First-principles data

Measurements on undoped CuAlCl4 (P-42c) find an optical gap of 4.39 eV (powder, diffuse reflectance). When Sn substituting for Al in CuAlCl4 (P-42c) (1 in 4) is calculated with PBEsol, the calculated maximum bandgap in the neighbourhood of the Fermi energy is 2.489 eV and the calculated energy gap between occupied and unoccupied states is 0.000 eV.
We ran r²SCAN+rVV10 on ZrCdN2 (R-3m) and found that its calculated maximum bandgap in the neighbourhood of the Fermi energy is 2.087 eV and its calculated energy gap between occupied and unoccupied states is 2.087 eV.
We ran PBEsol+D3(BJ) on neutral antisite gallium on the indium sublattice (site 1 of 3) in GaIn7Al4N12 (P3m1) (24 atoms per supercell) and found that its calculated maximum bandgap in the neighbourhood of the Fermi energy is 0.475 eV and its calculated energy gap between occupied and unoccupied states is 0.475 eV.
When a neutral Si-on-Ge antisite (site 2 of 3) in Ge3Si3N8 (Cc) (28-atom cell) is calculated with optB88-vdW, the calculated maximum bandgap in the neighbourhood of the Fermi energy is 3.196 eV and the calculated energy gap between occupied and unoccupied states is 3.196 eV.
We ran WC on Te substituting for As (site 2 of 3) in Ga5AlP3As3 (Pm) (1 in 6) and found that its calculated maximum bandgap in the neighbourhood of the Fermi energy is 0.913 eV and its calculated energy gap between occupied and unoccupied states is 0.000 eV.
When Ge2Sb4SeTe7 (P1) is calculated with r²SCAN+rVV10, the calculated maximum bandgap in the neighbourhood of the Fermi energy is 0.294 eV and the calculated energy gap between occupied and unoccupied states is 0.294 eV.
When a zinc-for-indium substitution (next to 2 As and 2 P) in Ga3In3P5As (Cm) (with 16.7% zinc) is calculated with r2SCAN, the calculated maximum bandgap in the neighbourhood of the Fermi energy is 0.948 eV and the calculated energy gap between occupied and unoccupied states is 0.000 eV.
When the neutral tin vacancy (site 3 of 3) in Sn3ZrHf2N8 (P1) (28 atoms per supercell) is calculated with HSE03 (remark: doubtful), the calculated maximum bandgap in the neighbourhood of the Fermi energy is 0.588 eV.
We ran r²SCAN0 on a neutral S vacancy in CuAlSSe (Cm) (under -2.25% of biaxial strain in the (11-20) plane (on the ordered crystal's own axes), 36-atom cell) and found that its calculated maximum bandgap in the neighbourhood of the Fermi energy is 2.460 eV and its calculated energy gap between occupied and unoccupied states is 2.460 eV.
Experiment gives undoped LiF (Fm-3m) a band gap of 13.7 eV (single crystal, direct). When a silver-for-lithium substitution in lithium fluoride (LiF) (1-in-16 replacement) is calculated with HSE06@PBE, the calculated maximum bandgap in the neighbourhood of the Fermi energy is 6.150 eV and the calculated energy gap between occupied and unoccupied states is 6.150 eV.
We ran r²SCAN+rVV10 on the neutral tellurium vacancy (site 5 of 6) in a sheet of Bi3SbTe6 (20 atoms per supercell) and found that its calculated maximum bandgap in the neighbourhood of the Fermi energy is 0.515 eV and its calculated energy gap between occupied and unoccupied states is 0.515 eV.
We ran PBE on a neutral Y-on-Al antisite in LaYAl2O6 (R32) (40-atom cell) and found that its calculated maximum bandgap in the neighbourhood of the Fermi energy is 4.599 eV and its calculated energy gap between occupied and unoccupied states is 4.599 eV.
Experiment gives undoped CdS (greenockite, P63mc) a band gap of 2.4 eV. When a neutral S interstitial in wurtzite CdS (P63mc) (36-atom cell) is calculated with HSE06, the calculated maximum bandgap in the neighbourhood of the Fermi energy is 1.856 eV and the calculated energy gap between occupied and unoccupied states is 1.856 eV.
When spinel Al2HgS4 is calculated with PBE, the calculated maximum bandgap in the neighbourhood of the Fermi energy is 1.276 eV and the calculated energy gap between occupied and unoccupied states is 1.276 eV.
In experiments on undoped BiSb3Te6 (alloy, R-3m), the band gap is 0.17 eV (FTIR absorption edge). When a neutral Sb vacancy (site 2 of 3) in BiSb3Te6 (Cm) (30-atom cell) is calculated with PBE+D3(BJ), the calculated maximum bandgap in the neighbourhood of the Fermi energy is 0.261 eV and the calculated energy gap between occupied and unoccupied states is 0.000 eV.
When undoped NiO (R-3m) is measured, the band gap is 4.0 eV (powder, O K-edge x-ray emission and absorption). We ran PBE on a cadmium-for-nickel substitution in nickel oxide (NiO) (R-3m) (1-in-14 replacement) and found that its calculated maximum bandgap in the neighbourhood of the Fermi energy is 0.788 eV and its calculated energy gap between occupied and unoccupied states is 0.788 eV.
Experiment gives undoped HgO (montroydite, Pnma) a band gap of 1.9 eV. When a neutral O interstitial in HgO (P3221) (under -0.75% of biaxial strain in the (0001) plane, 24-atom cell) is calculated with HSE06@PBE, the calculated maximum bandgap in the neighbourhood of the Fermi energy is 1.952 eV and the calculated energy gap between occupied and unoccupied states is 1.952 eV.
When ordered MgS0.5Se0.5 (P3m1) is calculated with HSEsol, the calculated maximum bandgap in the neighbourhood of the Fermi energy is 3.531 eV and the calculated energy gap between occupied and unoccupied states is 3.531 eV.
When a nanosheet of H2CdO2 is calculated with PBEsol, the calculated maximum bandgap in the neighbourhood of the Fermi energy is 2.220 eV and the calculated energy gap between occupied and unoccupied states is 2.220 eV.
We ran PBE on a neutral Al vacancy (site 3 of 3) in GaAl2P3 (C222) (24-atom cell) and found that its calculated maximum bandgap in the neighbourhood of the Fermi energy is 1.312 eV and its calculated energy gap between occupied and unoccupied states is 0.000 eV.
We ran PBEsol on a neutral Ga-on-P antisite in InGa2PAs2 (Imm2) (30-atom cell) and found that its calculated maximum bandgap in the neighbourhood of the Fermi energy is 0.229 eV and its calculated energy gap between occupied and unoccupied states is 0.000 eV.
When CuAu-ordered Al0.5Ga0.5N (P-4m2) is calculated with PW91, the calculated maximum bandgap in the neighbourhood of the Fermi energy is 2.741 eV and the calculated energy gap between occupied and unoccupied states is 2.741 eV.
When titanium orthosilicate (TiSiO4) (F-43m) is calculated with HSE06, the calculated maximum bandgap in the neighbourhood of the Fermi energy is 5.864 eV and the calculated energy gap between occupied and unoccupied states is 5.864 eV.
As measured, undoped HfO2 (monoclinic, P21/c) has a band gap of 5.7 eV. We ran HSE06@PBE on a neutral Hf vacancy in HfO2 (P42/nmc) (24-atom cell) and found that its calculated maximum bandgap in the neighbourhood of the Fermi energy is 3.535 eV, its calculated energy gap between occupied and unoccupied states is 1.533 eV, its net spin magnetization integrated over the cell is 4 μ_B and its highest spin moment of any atom is 0.413 μ_B.